DFT results

Within DFT-r2SCAN, monoclinic NaMn₂(PO₄)(P₂O₇) (#15) is found to have a volume per atom of 11.6 Å3/atom.
orthorhombic PbZrO₄ (#65) was studied in r²SCAN+rVV10, where its volume per atom equals 13.4 Å3/atom.
monoclinic SrMn₅Br₁₂ (#12) was studied in r²SCAN+U+rVV10 (remark: the magnetic order is undecided), where its largest atom-resolved magnetic moment equals 4.59 Bohr magnetons, its Js equals 0.11 T and its energy by which FM order is favored over the best competing order equals -1 meV per magnetic atom.
scheelite-type SrMoO4 (I41/a) was studied in r²SCANh, where its volume per atom equals 14.5 Å3/atom. In experiments on SrMoO4 (I41/a), the volume is 14.64 Å³/atom (298 K, diffraction).